{"compound": "TiSi", "space_group": "P63/mmc", "method": "DFT (r2SCAN)", "formation energy per atom [eV/atom]": -0.50, "lab value": "TiSi (Pnma): formation enthalpy -143 kJ/mol (mass spectrometry)"}